Q: What does HSE06 hybrid DFT give for the (103) surface plane of tetragonal BaMg$_2$Sb$_2$ (I4/mmm, No. 139) (Mg termination above Sb, from the bulk band edges)?
A: The ionization potential is 3.9 eV.

Q: What does r2SCAN meta-GGA give for the (112) surface plane of tetragonal AgAlGeO$_4$ (I$\bar{4}$, No. 82) (half a plane of O termination above AgAlGe, from the bulk band edges)?
A: The ionization potential is 6.4 eV.

Task: estimate the r2SCAN meta-GGA result for the (100) surface plane of triclinic Cu$_5$O$_4$(PO$_4$)$_2$ (P$\bar{1}$, No. 2) (O (out of 3 O) termination above O, half a plane of P, 2 O (out of 3 O) and O, from the bulk band edges).
Answer: ionization potential 8.8 eV

Q: What does r2SCAN meta-GGA give for the (01$\bar{1}$2) surface plane of rhombohedral CaCN$_2$ (R$\bar{3}$m, No. 166) (N termination above CaC, from the bulk band edges)?
A: The ionization potential is 4.9 eV.

Q: What does HSE06 hybrid DFT give for the (001) surface plane of triclinic Ba$_2$Ru$_7$O$_{18}$ (P$\bar{1}$, No. 2) (O termination above Ba, from the bulk band edges)?
A: The ionization potential is 5.5 eV.

Task: estimate the HSE06 hybrid DFT result for the (101) surface plane of orthorhombic CaZnO$_2$ (Pnma, No. 62) (Zn termination above O, from the bulk band edges).
Answer: ionization potential 5.2 eV

Q: What does r2SCAN meta-GGA give for the (110) surface of Mg3BN3 (P4/mmm) (ending in Mg3BN3 over Mg3BN3, from the bulk band edges)?
A: The ionization potential is 3.5 eV.

Task: estimate the r2SCAN meta-GGA result for the (201) surface of Sr3ZnO4 (Cmmm) (ending in O over Sr3ZnO2, from the bulk band edges).
Answer: ionization potential 4.5 eV

Task: estimate the r2SCAN meta-GGA result for the (001) surface plane of inverse spinel Zn$_2$SnO$_4$ (Imma, No. 74) (Sn$_2$O$_4$ termination above Zn, from the bulk band edges).
Answer: ionization potential 5.8 eV
When Zn2SnO4 (Fd-3m) is measured, the ionisation energy is 7.94 eV.

Task: estimate the HSE06 hybrid DFT result for the (110) surface plane of B-β CsSnI$_3$ (half a plane of Sn$_2$I$_2$ termination above I, from the bulk band edges).
Answer: ionization potential 4.5 eV
Experiment gives CsSnI3 (Pnma) an ionisation energy of 5.63 eV (powder, He I UPS after Ar sputtering).

Q: What does HSE06 hybrid DFT give for the (111) surface plane of orthorhombic CuMgVO$_4$ (Cmcm, No. 63) (half a plane of MgO$_2$ termination above Cu, from the bulk band edges)?
A: The ionization potential is 6.5 eV.

Task: estimate the HSE06 hybrid DFT result for the (210) surface plane of orthorhombic RbBF$_4$ (Pnma, No. 62) (F termination above F and RbBF$_2$, from the bulk band edges).
Answer: ionization potential 10.7 eV